alpha-GeSe [Pnma], sheet, 1 layer
functional: HSE06@PBE
calculated smallest valence-to-conduction band gap at the same k-point: 1.619 eV
observed: GeSe (Pnma): smallest direct gap = 1.52 eV (nanostructure, 4 layers, diffuse reflectance)

GaInN2 (11-20) surface [R-3m, rhombohedral], d_slab = 9.5 Å
functional: PBE+D3
remark: doubtful: it includes the strain energy of another functional's geometry
surface energy: 1.80 J/m2

Ag (110) surface [Fm-3m, cubic], d_slab = 10.0 Å
functional: DFT (PBE)
DOS(EF): 0.263 states/eV per atom

CsRbCaZnBr6 [F-43m]
functional: PET-MAD-S 1.6 (machine-learned potential)
mean atomic volume: 32.7 A^3/atom

AlIn2GaTe3Se [Immm]
functional: DFT (r2SCAN)
crystal density: 6.094 g cm⁻³
average distance from each atom to its closest neighbor: 2.873 angstrom
lattice constant a: 6.020 angstrom
length of lattice vector b: 6.036 angstrom
c-axis lattice parameter: 11.82 angstrom
mean bond length at the In site for 6-fold coordination: 2.998 angstrom

cubic SrF2 [Fm-3m, cubic]
functional: PET-MAD-S 1.6 (machine-learned potential)
mean atomic volume: 16.2 A^3/atom
observed: volume = 15.54 Å³/atom (diffraction)

ZnGeCl6 [C2, monoclinic], sheet, 2-layer slab
functional: r²SCAN+D3(BJ)
electron affinity χ: 4.97 eV

tungstenite (WS2) [P6_3/mmc, hexagonal]
functional: PBE0@PBE
remark: doubtful: the step to a band edge, which was taken from another method's bands, may not hold here
calculated largest energy gap near the Fermi level: 2.185 eV
calculated electronic gap between occupied and empty levels: 2.185 eV
observed: band gap = 1.35 eV (layer-type)

Si4GeC3 [P-43m]
functional: DFT (PBEsol)
crystal density: 3.616 g cm⁻³
average distance from each atom to its closest neighbor: 1.995 angstrom
lattice constant a: 4.664 angstrom
mean bond length at the C site for 4-fold coordination: 1.964 angstrom
mean bond length at the Ge site for 4-fold coordination: 2.211 angstrom

ZnCdSn2O6 [R3, rhombohedral]
functional: DFT (r2SCAN)
average electron effective mass: 0.21 m_0

Ag3Au2CuSn6 [R-3, rhombohedral]
functional: DFT (r2SCAN)
crystal density: 9.205 g cm⁻³
average distance from each atom to its closest neighbor: 2.736 angstrom
lattice constant a: 7.481 angstrom
c-axis lattice parameter: 16.68 angstrom
mean bond length at the Au site for 8-fold coordination: 2.814 angstrom
mean bond length at the Ag site for 8-fold coordination: 2.895 angstrom

Ni2GeSi (001) surface [P2_1/m, monoclinic], d_slab = 17.3 Å
functional: DFT (r2SCAN)
DOS(EF): 0.314 states/eV per atom

rock-salt ThN (001) surface, d_slab = 10.2 Å
functional: DFT (PBEsol)
calculated Eg: 0.00 eV

HgZn3S2Se2 [Cm, monoclinic]
functional: DFT (PBE)
remark: doubtful
static dielectric constant κ: 13.5

InGa2ScN4 (11-20) surface [P3m1, trigonal], d_slab = 5.0 Å
functional: DFT-LDA
electron affinity χ: 3.97 eV

Li3Al2 [R-3m], (10-11) surface, 11.1 Å film
functional: DFT (PBEsol)
electronic DOS in a window of about ±0.2 eV centered on the Fermi energy: 0.303 states/eV per atom

stishovite (SiO2) [P42/mnm], (100) surface, 14.7 Å film
functional: revPBE
calculated smallest valence-to-conduction band gap at the same k-point: 4.688 eV
observed: bulk SiO2 (P42/mnm): optical gap = 8.75 eV (single crystal, 290 K, optical absorption threshold)

GaAlNAs (11-20) surface [R3m, rhombohedral], d_slab = 7.2 Å
functional: MACE-MPA-0 (machine-learned potential)
surface energy: 0.31 J/m2

hexagonal Laves phase Be2Mo, neutral Mo on the Be site (MoBe) (site 2 of 2), 36-atom supercell
functional: DFT (r2SCAN)
electronic DOS in a window of about ±0.4 eV centered on the Fermi energy: 0.324 states/eV per atom

HgZnTe2 [P-4m2, tetragonal]
functional: DFT (PBE)
lattice constant a: 4.524 angstrom
c-axis lattice parameter: 6.455 angstrom

SrSnSe2 (11-20) surface [R-3m, rhombohedral], d_slab = 8.8 Å
functional: LAK
IP: 4.19 eV

TaZrS4 [P2/m], sheet, 4 layers
functional: PBE+D3(BJ)
cleavage energy: 0.55 J/m2

Fe3Si [Fm-3m], (110) surface, 7.9 Å film
functional: DFT (PBEsol)
average distance from each atom to its closest neighbor: 2.394 angstrom
height difference between the highest and lowest nuclei in the film: 6.010 angstrom
minimum nearest-neighbour distance: 2.383 angstrom

In3PAs2 [P3m1, trigonal], neutral P on the In site (PIn) (next to 4 As), 24-atom supercell
functional: DFT (PBE)
mean outward displacement of first-shell atoms from the defect site: -0.159 angstrom
largest atomic shift in the host crystal: 0.225 angstrom